{"formula": "BaCaTiO4 (barium calcium titanium oxide)", "sg": "No. 107", "xc": "DFT (r2SCAN)", "volume per atom [Å^3/atom]": 14.1}
{"formula": "hexagonal-diamond Ge", "sg": "P63/mmc", "case": "+4.5% shear strain between [1-100] and [0001]", "xc": "PET-OMAD-S (machine-learned potential)", "E(ε) − E(0) [meV per atom]": 5.128, "shear stress τ [GPa]": 1.564}
{"formula": "LaInO3", "sg": "R-3c", "case": "+1% uniaxial strain along [0001]", "xc": "MACE-MPA-0 (machine-learned potential)", "E(ε) − E(0) [meV per atom]": 0.653, "longitudinal stress in uniaxial tension (+) or compression (−) [GPa]": 1.448}
{"formula": "NaCl-type LaAs", "case": "-2% equibiaxial strain in (001)", "xc": "DFT (PBEsol)", "theoretical density [g/cm3]": 6.441, "nearest-neighbor distance averaged over all atoms [Å]": 2.995, "shortest La–X distance (X in the first shell) [Å]": 2.995, "longest La bond length in the first coordination shell [Å]": 3.072, "out-of-plane strain normal to (001) [%]": 0.527}
{"formula": "AlB4As5", "sg": "No. 160", "xc": "GFN1-xTB (tight binding)", "volume per atom [Å^3/atom]": 14.6}
{"formula": "anatase HfO2", "sg": "I41/amd", "xc": "DFT (LDA)", "formation enthalpy [eV atom⁻¹]": -3.96, "measured": "HfO2 (phase not stated): formation enthalpy -1145.5 kJ/mol, or -3.9574 eV/atom"}
{"formula": "CdSn3O4", "sg": "Pmm2", "case": "at 4.5 GPa", "xc": "r2SCAN+D3(BJ)", "cell length a [Å]": 3.683, "lattice constant b [Å]": 7.607, "cell length c [Å]": 4.416, "theoretical density [g/cm3]": 7.146, "nearest-neighbor distance averaged over all atoms [Å]": 2.151}
{"formula": "SrSnHf2O6", "sg": "P4/mmm", "xc": "LAK", "remark": "doubtful: it includes the strain energy of another functional's geometry", "formation enthalpy [eV atom⁻¹]": -3.21}
{"formula": "TiVGe2 (titanium vanadium germanide)", "sg": "No. 47", "case": "4.5 GPa", "xc": "LDA (VWN)", "DOS near E_F (about ±0.2 eV) [states/eV per atom]": 0.715}
{"formula": "InGa2N3 (indium gallium nitride)", "sg": "No. 8", "case": "+2% equibiaxial strain in (100)", "xc": "GLLB-SC", "effective mass of electrons [m₀]": 0.11}
{"formula": "SiO2", "sg": "Fddd", "case": "-0.5% uniaxial strain along [100]", "xc": "BKS (force field)", "E(ε) − E(0) [meV per atom]": 0.147, "longitudinal stress in uniaxial tension (+) or compression (−) [GPa]": -0.679}
{"formula": "PtS2 (platinum sulfide)", "case": "sheet, using the PtSe2 cell parameters", "xc": "DFT (PBE)", "remark": "without LO-TO splitting", "maximum zone-center phonon frequency (no LO-TO splitting) [cm-1]": 308}
{"formula": "In5AlN6", "sg": "P3m1", "case": "-0.75% biaxial strain in the (0001) plane", "xc": "PBEsol+D3", "volume per atom [Å^3/atom]": 14.6}
{"formula": "rock-salt MgSe", "xc": "DFT (PBE)", "remark": "without LO-TO splitting", "maximum zone-center phonon frequency (no LO-TO splitting) [cm-1]": 173}
{"formula": "β-HgS", "sg": "F-43m", "case": "on the lattice of CdS", "xc": "hybrid DFT (HSE06)", "calculated direct gap E_g,dir [eV]": 0.491, "measured": "HgS (F-43m): optical gap 0.54 eV (film, absorption edge from transmission and reflection)"}
{"formula": "InGa2AlSb4 (indium gallium aluminum antimonide)", "sg": "No. 160", "case": "uniaxial strain ε = -2% along [11-20]", "xc": "DFT (PBEsol)", "E(ε) − E(0) [meV per atom]": 2.778, "longitudinal stress in uniaxial tension (+) or compression (−) [GPa]": -1.477}
{"formula": "AgNCO", "sg": "R3m", "case": "on the lattice of NaNCO", "xc": "GLLB-SC", "effective mass of electrons [m₀]": 0.68}
{"formula": "KLiTa2O6 (potassium lithium tantalum oxide)", "sg": "No. 146", "xc": "rSCAN", "remark": "doubtful: it includes the strain energy of another functional's geometry", "formation enthalpy [eV atom⁻¹]": -2.86}
{"formula": "LiOH", "sg": "No. 129", "case": "-2.4% uniaxial deformation along [110], cell otherwise fixed", "xc": "r2SCAN+D3(BJ)", "lowest optical phonon frequency at Γ (imaginary shown as negative) [cm-1]": 282.6, "ε_∞ (isotropic average)": 2.263, "long-wavelength refractive index n_∞ averaged over polarisation directions": 1.504, "measured": "unstrained LiOH (tetragonal, P4/nmm): refractive index 1.46 (at 589 nm, single value for anisotropic crystal)"}
{"formula": "Sc8YInN10 (scandium yttrium indium nitride)", "sg": "No. 2", "xc": "DFT (PBE)", "calculated band gap E_g [eV]": 0.46}
{"formula": "2H-CuAlO2", "xc": "DFT (PBEsol)", "static relative permittivity": 9.5, "measured": "CuAlO2 (R-3m): static permittivity 9.3 (single crystal, in the basal plane, infrared reflectance and fringe fit)"}
{"formula": "BaCa3O4", "sg": "C2/m", "case": "-2.25% biaxial strain in the (010) plane", "xc": "DFT (PBEsol)", "calculated band gap E_g [eV]": 2.83}
{"formula": "Mg2Hg2OF6", "sg": "No. 59", "xc": "SevenNet-l3i5 (machine-learned potential)", "volume per atom [Å^3/atom]": 13.5}
{"formula": "B6N5P", "sg": "No. 8", "case": "+1.6% equibiaxial strain in (001)", "xc": "DFT (LDA)", "remark": "doubtful: so small a gap may close between the k-points", "calculated band gap E_g [eV]": 0.05}